compound  space group  system  functional  remark  result  experimental value
hexagonal Cu2ScN2I  P-6m2  (11-20) face, 8.1 Å thick film  LDA  doubtful: it includes the strain energy of another functional's geometry  γ_surf 0.75 J/m²  -
orthorhombic Ti3NbO8  Cmmm  neutral point defect H_{i}, vs. pure elements, 24 atoms/cell  SevenNet-0 (machine-learned potential)  -  E_f 0.39 eV  -
monoclinic PbLiOI  C2/m  neutral point defect I_{i}, 24-atom simulation cell  HSE06@PBE  -  theoretical largest gap near E_F 1.974 eV; theoretical ε(lowest unoccupied) − ε(highest occupied) 0.866 eV; total magnetization of the cell 0.999 μ_B; maximum local spin moment 0.189 μ_B  -
SbVC2  R3m  -  PBE+D3(BJ)  without LO-TO splitting  highest phonon wavenumber at q = 0 (without LO–TO splitting) 710 cm^-1  -
tetragonal In3AsSb2  I-4m2  neutral point defect Sb_{i}, vs. pure elements, 30 atoms/cell  PBEsol  -  E_f 1.98 eV  -
trigonal Sn7Zr10  P-31m  point defect Pb_{Sn} (6-fold site), 1-in-14 replacement  PBEsol  -  substitutional energy 0.81 eV  -
monoclinic Ga6NbTa  C2/m  -  PET-OMAD-S (machine-learned potential)  -  bulk modulus K 128 GPa  -
fluorite-type CoSi2  -  (110) face, 9.4 Å thick film  LDA  doubtful: it includes the strain energy of another functional's geometry  γ_surf 2.08 J/m²  -
cubic LaB6  Pm-3m  (111) face, 11.9 Å thick film  r2SCAN+rVV10  doubtful: it includes the strain energy of another functional's geometry  γ_surf 1.85 J/m²  -
orthorhombic MnP  Pnma  -  PBEsol  -  formation energy -0.72 eV atom⁻¹  formation enthalpy = -23 kcal/mol (298 K)
orthorhombic AlGaSbAs  I212121  -  PBE  -  orientationally averaged effective hole mass (harmonic average) 0.105 mₑ; alloy formation enthalpy from the P-4m2 parent compounds GaAlSb2 and GaAlAs2 15.89 meV atom⁻¹  -
orthorhombic Mo3NbTaTi  Cmm2  -  PET-OMat-S (machine-learned potential)  -  lowest zone-center optical phonon frequency (negative if imaginary) 50.92 cm^-1  -
trigonal Ta4CN  P-3m1  point defect O_{C}, 1-in-4 replacement  PBEsol  -  unit cell dimension a 3.091 Å; c-axis lattice parameter 9.704 Å; mean dopant–neighbour distance over the 6 closest atoms 2.212 Å; ΔV_atom/V_atom -0.224 %  -
orthorhombic PdCoAs  Pnma  -  PBEsol  -  D(E) averaged from about 0.4 eV below to about 0.4 eV above E_F 0.493 states/eV per atom  -
monoclinic SnCuAg2  P21/m  (010) face, 9.1 Å thick film  PBE  -  D(E) averaged from about 0.2 eV below to about 0.2 eV above E_F 0.270 states/eV per atom  -
rhombohedral HfSiC2  R3m  (11-20) face, 6.6 Å thick film  PBE0@PBE  -  theoretical smallest direct gap 2.355 eV  -
Fe3Ni  -  (111) film, about 8 Å thick, with Pt for the outermost Fe  PBE  -  work function φ 5.21 eV  -
2H-TaS2  P63/mmc  sheet, 2 layers  WC  -  work function φ 5.97 eV  TaS2 (P63/mmc): work function = 5.6 eV
monoclinic GaSc3N4  C2/m  -  r2SCAN  -  orientationally averaged effective hole mass (harmonic average) 0.468 mₑ  -
trigonal MoWSSe3  P3m1  neutral point defect V_{Mo}, vs. pure elements, 24 atoms/cell  r2SCAN+rVV10  doubtful: it includes the strain energy of another functional's geometry  E_f 5.50 eV  -
Pt4SeS5Te2  -  two-dimensional (2D) nanosheet  PET-MAD-S 1.6+D3(BJ) (machine-learned potential)  -  formation energy -0.39 eV atom⁻¹  -
rhombohedral CoFeSi4  R-3m  (11-20) face, 7.6 Å thick film  PBE  doubtful  γ_surf 1.61 J/m²  -
tetragonal PbLi4Se2I2  P4/mmm  neutral point defect Pb_{I} (8-fold site), 36-atom simulation cell  PBEsol  doubtful: the moment doesn't fit the electron count, so bands are partly filled on this k-mesh  total magnetization of the cell 2.862 μ_B; maximum local spin moment 1.554 μ_B  -
trigonal MoTaCN  P3m1  (11-20) face, 7.3 Å thick film  PBEsol  -  average distance from each atom to its closest neighbor 2.082 Å; extent of the slab's atomic coordinates along the surface normal 5.691 Å; separation of the closest pair of atoms 2.021 Å  -